DFT results

Q: What does DFT-r2SCAN give for C49 titanium disilicide?
A: The energy of formation is -0.55 eV per atom.
Experimentally, TiSi2 (Fddd) has a formation enthalpy of -170 kJ/mol (give or take 0.029, by high-temperature calorimetry).

Q: What does r2SCAN+rVV10 give for CrO3Rh (space group R3c)?
A: The volume is 10.1 Å³ per atom.

Q: What does DFT-r2SCAN give for HfN2U (space group I41/amd)?
A: The density is 14.04 g/cm³, the energy above competing phases is 134 meV/atom, the cohesive energy is 7.01 eV/atom and the states at Fermi level is 0.46 per eV per atom.

Q: What does r2SCAN+rVV10 give for rubidium hexafluorohafnate(IV) (space group P-3m1)?
A: The energy of formation is -3.74 eV per atom.